{"formula": "Sb2V2P3Cl3", "sg": "Pmm2", "case": "pressure: 1 GPa", "xc": "PBEsol", "unit-cell parameter a [angstrom]": 3.358, "unit-cell edge length b [angstrom]": 8.979, "length of lattice vector c [angstrom]": 6.966, "density ρ [g/cm^3]": 4.306, "average nearest-neighbor distance [angstrom]": 2.369, "minimum first-shell coordination distance d_min of Sb [angstrom]": 2.636}
{"formula": "LaTiNO2", "sg": "Pmma", "case": "at 10 GPa", "xc": "r2SCAN", "unit-cell parameter a [angstrom]": 5.532, "unit-cell edge length b [angstrom]": 3.808, "length of lattice vector c [angstrom]": 5.579, "density ρ [g/cm^3]": 6.578, "average nearest-neighbor distance [angstrom]": 2.060, "minimum first-shell coordination distance d_min of O [angstrom]": 1.922}
{"formula": "Gd5Re2C7", "sg": "Cmmm", "xc": "PBE+U", "unit-cell parameter a [angstrom]": 8.015, "unit-cell edge length b [angstrom]": 14.88, "length of lattice vector c [angstrom]": 3.475}
{"formula": "NaLuS2", "sg": "R-3m", "experiment": "a = 3.891 Å (X-ray diffraction)", "xc": "PBE", "unit-cell parameter a [angstrom]": 3.904, "length of lattice vector c [angstrom]": 20.03, "density ρ [g/cm^3]": 4.938, "average nearest-neighbor distance [angstrom]": 2.755, "minimum first-shell coordination distance d_min of S [angstrom]": 2.701, "longest S–neighbour distance in the first coordination sphere [angstrom]": 2.916}
{"formula": "Ta2O5", "sg": "Pmm2", "case": "+0.8% (001) biaxial strain", "experiment": "unstrained Ta2O5 (tetragonal (high)): density 8.5 g/cm³", "xc": "LDA", "unit-cell parameter a [angstrom]": 3.844, "unit-cell edge length b [angstrom]": 7.301, "length of lattice vector c [angstrom]": 6.129, "density ρ [g/cm^3]": 8.532, "average nearest-neighbor distance [angstrom]": 1.931, "minimum first-shell coordination distance d_min of Ta [angstrom]": 1.914}
{"formula": "TiTa2Si6", "sg": "C222", "xc": "PBE", "unit-cell parameter a [angstrom]": 4.770, "unit-cell edge length b [angstrom]": 8.292, "length of lattice vector c [angstrom]": 6.597, "density ρ [g/cm^3]": 7.360, "average nearest-neighbor distance [angstrom]": 2.572, "minimum first-shell coordination distance d_min of Si [angstrom]": 2.554}
{"formula": "Ga3Al4PAs6", "sg": "Cm", "case": "+1% (100) biaxial strain", "xc": "PBE", "unit-cell parameter a [angstrom]": 13.31, "unit-cell edge length b [angstrom]": 4.076, "length of lattice vector c [angstrom]": 12.22, "density ρ [g/cm^3]": 4.016, "average nearest-neighbor distance [angstrom]": 2.462, "minimum first-shell coordination distance d_min of As [angstrom]": 2.474}
{"formula": "Zn3GeO4", "sg": "R3m", "case": "+0.5% (0001) biaxial strain", "xc": "rev-vdW-DF2", "unit-cell parameter a [angstrom]": 3.386, "length of lattice vector c [angstrom]": 30.57, "density ρ [g/cm^3]": 5.462, "average nearest-neighbor distance [angstrom]": 1.996, "minimum first-shell coordination distance d_min of O [angstrom]": 1.980, "longest O–neighbour distance in the first coordination sphere [angstrom]": 2.045}